First-principles data

We ran rev-vdW-DF2 on digallium tetrabromide (space group C2/m) (at a pressure of 6 GPa) (remark: doubtful) and found that its hole eff. mass (directional harmonic avg.) is 0.573 m_0.

When Zn2SeTe (space group R3m) is calculated with Stillinger-Weber (force field), the modulus of rigidity (Hill average) is 30.06 GPa, the polycrystalline Young's modulus (Hill) is 79.38 GPa, the elastic constant C11 is 132.5 GPa, the elastic constant C12 is 61.53 GPa, the elastic constant C13 is 45.42 GPa and the elastic constant C33 is 102.7 GPa.

When CaYPTe (space group R3m) is calculated with DFT-PBEsol (remark: doubtful: the gap is so narrow that the bands may be inverted), the CBM effective mass is 0.29 m_0.

When CuAuInAlTe₄ (space group I4̄) ((110) in-plane biaxial strain of +1.6%) is calculated with PET-OMAD-S (machine-learned potential), the mean atomic volume is 30.2 Å³/atom.

When Y₃RuGa₃Ge₂ (space group P6̄2m) is calculated with optB88-vdW, the theoretical E_g is 0.00 eV.

When pyrite-type PbO2 (space group Pa-3) (+2% uniaxial strain along [111]) is calculated with GAM, the mean atomic volume is 13.9 Å³/atom. As measured, unstrained PbO2 (P42/mnm) has a volume of 13.88 Å³/atom (diffraction).

When CuAgZnBr₄ (space group P1) (P1-type order, 67% pairs of dissimilar atoms) is calculated with GFN1-xTB (tight binding), the modulus of rigidity (Hill average) is 6.11 GPa, the polycrystalline Young's modulus (Hill) is 16.55 GPa, the maximum zone-centre phonon frequency ω_max of the modelled cell is 215.1 1/cm, the ΔE vs. P222 order is 12.13 meV atom⁻¹, the isotropic Poisson ratio (VRH) is 0.354 and the polycrystalline longitudinal sound velocity is 2.446 km s⁻¹.

When ordered Sn₀.₃₇₅Ge₀.₃₁₂₅Si₀.₃₁₂₅ (space group P3m1) ((0001) in-plane biaxial strain of +1%) is calculated with SOGGA, the strain energy per atom is 2.143 meV atom⁻¹ and the average in-plane stress (tensile positive) is 1.413 GPa.

When IrRu₄Ag (space group P3m1) is calculated with MACE-MPA-0 (machine-learned potential), the bulk modulus is 254 GPa.

We ran DFT-PBEsol on MgZn₄Se₂Te₃ (space group R3m) and found that its hole eff. mass (directional harmonic avg.) is 0.228 m_0.

We ran PBEsol+SOC on MgNi₂Te₃ (space group P6₃22) ((0001) in-plane biaxial strain of +1.6%) and found that its density of states N(E) averaged over approximately E_F ± 0.4 eV is 0.610 states/eV per atom, its strain energy per atom is 3.630 meV atom⁻¹ and its average in-plane stress (tensile positive) is 1.847 GPa.

When MgZnMo₂O₈ (space group P2) (sheared by +1.5% between the [010] and [001] axes) is calculated with DFT-PBEsol (remark: doubtful), the hole eff. mass (directional harmonic avg.) is 2.294 m_0.